Computed values

With r²SCAN+rVV10, we obtain for Sn2Ge2SeSTe2 (Pm) an electron effective mass m* of 0.29 m₀.
Calculations on a neutral cobalt monovacancy in Heusler Co2MnGa (No. 225) (32-atom simulation cell) with r2SCAN yield a DOS within ~0.4 eV of EF of 0.759 states/eV per atom, a spin polarization around the Fermi energy of -0.03 %, a cell spin magnetic moment of 36.36 μ_B and a highest spin magnetic moment among all atomic sites of 3.272 μ_B.
Calculations on InGa3TeSe2S (Pm) with PBEsol+D3(BJ) (remark: doubtful: it includes the strain energy of another functional's geometry) yield an E_mix (ref. Ga4TeSe2S and In4TeSe2S, both P2/m) of 16.06 meV per atom.
Calculations on a neutral magnesium-on-zinc antisite defect (site 4 of 4) in MgCd2Zn4Te7 (magnesium cadmium zinc telluride) (No. 160) (42-atom simulation cell) with HSE06 yield a theoretical largest eigenvalue gap in the neighborhood of the Fermi level of 1.850 eV and a theoretical energy of the lowest unoccupied state relative to the highest occupied state of 1.850 eV.
Calculations on Sn substituting for Bi in YZrBi (I4/mmm) (1 in 10) with PBEsol yield a DOS within ~0.4 eV of EF of 0.936 states/eV per atom.
Calculations on Nb2AlC MAX phase (No. 194) with BEEF-vdW yield a DOS within ~0.4 eV of EF of 0.383 states/eV per atom.
Measurements on RbZn2BO3Br2 (R32) find an optical gap of 5.79 eV (UV absorption edge). Calculations on RbZn2BO3Br2 (No. 155) with HSE06 yield a theoretical largest eigenvalue gap in the neighborhood of the Fermi level of 5.309 eV and a theoretical energy of the lowest unoccupied state relative to the highest occupied state of 5.309 eV.
With PET-OMAD-S (machine-learned potential), we obtain for a neutral Ga vacancy (site 3 of 4) in InGa2P2As (P3m1) (36-atom cell, from the pure elements) an E_form of 3.28 eV.
With r2SCAN, we obtain for the (100) surface of BaCaSb (P4/nmm) (4.9 Å film) a DOS within ~0.2 eV of EF of 1.439 states/eV per atom.
Calculations on Pt substituting for Ir (next to 7 Ir and 5 Ti) in TiIr2 (C2/m) (1 in 24) with PBEsol yield a DOS within ~0.4 eV of EF of 0.606 states/eV per atom.
With BEEF-vdW, we obtain for Bi substituting for Ge (3-fold site) in La3Co2Ge4 (C2/m) (1 in 12) (remark: doubtful: it includes the strain energy of another functional's geometry) a substitutional energy of 0.84 eV.
With r2SCAN, we obtain for a (010) slab of NaNiO2 (sodium nickel oxide) (No. 59) (6.8 Å thick film) a total magnetic moment per atom of 0.25 μB per atom.
Calculations on tin incorporated on the indium sublattice (next to 3 As and 1 P) in ordered In0.4Ga0.6P0.2As0.8 (No. 8) (substitution level 1/6) with r2SCAN (remark: doubtful) yield a substitutional energy of 1.37 eV.
With AM05, we obtain for Ga substituting for Sn in D019 Ti3Sn (P63/mmc) (1 in 6) (remark: doubtful: it includes the strain energy of another functional's geometry) a substitutional energy of 0.04 eV.
With EAM (force field), we obtain for intermetallic MgPd2Cu (No. 225) (remark: without LO-TO splitting) a top zone-centre optical mode of 343 cm-1.
Calculations on intermetallic Ir3Co (No. 44) with PBEsol+DMFT yield a largest lasting magnetic moment of any d shell in the paramagnetic regime of 0.803 μ_B, a highest instantaneous on-site magnetic moment of the d electrons of 1.664 μ_B and a quasiparticle mass enhancement of 1.586.